DFT results

r2SCAN gives Br2CsFSn (space group P21/m) a volume per atom of 31.9 Å3/atom. In experiments on AuGaLi2 (F-43m), the volume is 14.81 Å³/atom (diffraction). r2SCAN+SOC predicts that AuGaLi2 (space group F-43m) has a volume per atom of 14.6 Å3/atom. PBEsol gives AlCs2ScTe4 (space group C2) a volume per atom of 40.9 Å3/atom. MACE-MPA-0+D3(BJ) (machine-learned potential) predicts that HfTeHBr (space group R3m) has a volume per atom of 20.1 Å3/atom. LDA gives K2BeGeTe4 (space group I-4) (+3% biaxial strain in the (001) plane) a volume per atom of 31.5 Å3/atom. rVV10 gives OsTlOCl4 (space group C2/m) (+1% biaxial strain in the (100) plane) a volume per atom of 22.5 Å3/atom. HSE06 predicts that Ge4Si (space group I4/mmm) has a volume per atom of 18.7 Å3/atom. HSE06 predicts that As4HgMgSi2 (space group I-4) has a volume per atom of 23.7 Å3/atom. PET-OMAD-S+D3(BJ) (machine-learned potential) predicts that tungsten sulfoselenide (WSeS) (space group P-3m1) (4:4 superlattice) has a volume per atom of 17.6 Å3/atom. vdW-DF-C09 predicts that KLiZnTe2 (space group Cm) has a volume per atom of 28.8 Å3/atom. PBEsol gives AsB2Bi (space group P-4m2) a volume per atom of 16.7 Å3/atom. MACE-MPA-0 (machine-learned potential) predicts that AsCaPPd2 (space group I4mm) has a volume per atom of 18.2 Å3/atom. PBEsol predicts that Sc4GaAs5 (space group Imm2) has a volume per atom of 26.6 Å3/atom. HSE06 gives ZnAg3 (space group Pm-3m) a volume per atom of 16.9 Å3/atom. LDA predicts that VMoN (space group Imma) has a volume per atom of 10.8 Å3/atom. PBEsol gives GeSn (space group P-6m2) (-0.75% [0001] uniaxial strain) a volume per atom of 28.4 Å3/atom. HSE06 predicts that TiIrPtNi (space group Pmmm) has a volume per atom of 13.5 Å3/atom. PBEsol predicts that MgNbNi2 (space group P4/mmm) has a volume per atom of 14.7 Å3/atom. PBEsol gives gamma′-trinickel aluminide (space group Pm-3m) (-0.8% (001) biaxial strain) a volume per atom of 10.8 Å3/atom. r2SCAN+SOC predicts that Ir2Ru (space group Cmcm) has a volume per atom of 14.0 Å3/atom. r2SCAN predicts that Cd2In3O8Sc (space group R-3m) has a volume per atom of 13.7 Å3/atom. r2SCAN gives AsAuBi (space group P3m1) a volume per atom of 23.6 Å3/atom. PBEsol gives Ir2LaZr2 (space group I4/mmm) a volume per atom of 22.2 Å3/atom. PET-OMat-S (machine-learned potential) gives CsH4KRb2 (space group P4/mmm) (-3% (001) biaxial strain) a volume per atom of 26.9 Å3/atom.